First-principles data

With AK13, we obtain for CaB2SiO6 (R-3) (-1% biaxial strain in the (11-20) plane) a theoretical smallest direct gap of 7.299 eV.
Calculations on stannite Cu2ZnGeSe4 (+1.8% shear strain between [001] and [100]) with CAM-B3LYP yield a theoretical smallest direct gap of 3.374 eV, an energy relative to the unstrained cell of 1.010 meV/atom and a shear stress of 0.804 GPa. In experiments on unstrained Cu2ZnGeSe4 (I-4), the band gap is 1.38 eV (powder, diffuse reflectance).
Calculations on lithium mercury phosphide (Li4HgP2) (R-3m) with PBEsol+D3(BJ) yield a theoretical smallest direct gap of 1.433 eV.
With HSE06, we obtain for B2PAs (P-4m2) (at 4 GPa) a theoretical smallest direct gap of 1.975 eV.
With HSE06+D3, we obtain for SiH3Br (Cmc2_1) (at 2 GPa) a theoretical smallest direct gap of 5.986 eV.
Calculations on LaBrI2 (Cmcm) (+3% biaxial strain in the (010) plane, other dimensions held) with HSE06+D3 yield a theoretical smallest direct gap of 3.650 eV, an energy relative to the unstrained cell of 13.32 meV/atom and a mean in-plane stress, positive in tension of 1.774 GPa.
Calculations on lithium potassium aluminum chloride (LiK2AlCl6) (Fm-3m) with HSE03 yield a theoretical smallest direct gap of 5.287 eV.
With HSE06, we obtain for ordered SrSi0.5Ge0.5O3 (P2_1) a theoretical smallest direct gap of 5.963 eV.
With HSE06, we obtain for Ag2RhO2F (P-3m1) a theoretical smallest direct gap of 1.209 eV and a hole mass (harmonic mean over directions) of 2.504 m_e.
With PBEsol, we obtain for Na2InScSeS3 (Pm) a theoretical smallest direct gap of 1.276 eV.
With mBJ, we obtain for Al2CO (R-3m) a theoretical smallest direct gap of 1.713 eV.
With RS-DDH, we obtain for tin hafnium oxide (Sn2HfO4) (P4_2/mbc) a theoretical smallest direct gap of 3.102 eV.
With rSCAN, we obtain for calcite CaCO3 (R-3c) (+1.5% biaxial strain in the (10-10) plane) a theoretical smallest direct gap of 5.752 eV.
With HSE06, we obtain for ordered In0.25Ga0.75P (P3m1) (on the lattice of InGa3As4) a theoretical smallest direct gap of 1.237 eV.
Calculations on ordered Mg0.5Cd0.5HOCl (P3m1) with r2SCAN yield a theoretical smallest direct gap of 3.725 eV.
Calculations on magnesium bismuth telluride (MgBi2Te4) (R-3m) (+1.2% shear strain between [0001] and [1-100]) with HSE06+D3(BJ) yield a theoretical smallest direct gap of 0.974 eV, an energy relative to the unstrained cell of 0.474 meV/atom and a shear stress of 0.429 GPa.
With DD-r2SCANH, we obtain for SiF4 (I-43m) (at 2 GPa) a theoretical smallest direct gap of 16.01 eV.
With vdW-DF3-opt1, we obtain for LiC2O2 (C2/m) a theoretical smallest direct gap of 2.533 eV.
With DD-r2SCANH, we obtain for AuPS2 (Pm) a theoretical smallest direct gap of 1.972 eV.
Calculations on cesium calcium oxide (Cs2CaO2) (P-3m1) with WC yield a theoretical smallest direct gap of 1.761 eV.
With PBEsol, we obtain for Al5NP4 (I-4) a theoretical smallest direct gap of 1.395 eV.
Calculations on zinc-blende AlP (F-43m) (+2.4% uniaxial strain along [111]) with r2SCAN+D3(BJ)-ATM yield a theoretical smallest direct gap of 3.679 eV. In experiments on unstrained AlP (zincblende, F-43m), the smallest direct gap is 3.63 eV (at zone centre, extrapolated to 0 K).
Calculations on K4H3F (I4/mmm) (at 1.5 GPa) with WC yield a theoretical smallest direct gap of 3.558 eV.
With r2SCAN0, we obtain for ordered Mg0.5Zn0.5S0.75Se0.25 (Pm) (+1.6% uniaxial strain along [010], other dimensions held) a theoretical smallest direct gap of 4.386 eV.
Calculations on InGa4P3As2 (Imm2) with DD-RSH-CAM yield a theoretical smallest direct gap of 1.790 eV.
Calculations on sodium gallium oxide (NaGaO2) (I-42d) with LDA yield a theoretical smallest direct gap of 2.825 eV.
Calculations on Ga2BAs3 (I-4m2) with PBEsol yield a theoretical smallest direct gap of 0.534 eV.
With HSE06, we obtain for InGa2AlSb4 (R3m) a theoretical smallest direct gap of 0.546 eV.
Calculations on Pb3Hg5S6Se2 (P3m1) with HSE06 yield a theoretical smallest direct gap of 0.581 eV.
Calculations on ZnAl2SiN4 (I-42m) (on the lattice of ZnAl2GeN4) with DD-RSH-CAM yield a theoretical smallest direct gap of 5.610 eV.
With PBEsol, we obtain for MgAl2O4 spinel (Fd-3m) (-1.2% uniaxial strain along [111]) a theoretical smallest direct gap of 5.200 eV.
With DD-r2SCANH, we obtain for Ba2SrSO6 (Fm-3m) a theoretical smallest direct gap of 6.669 eV.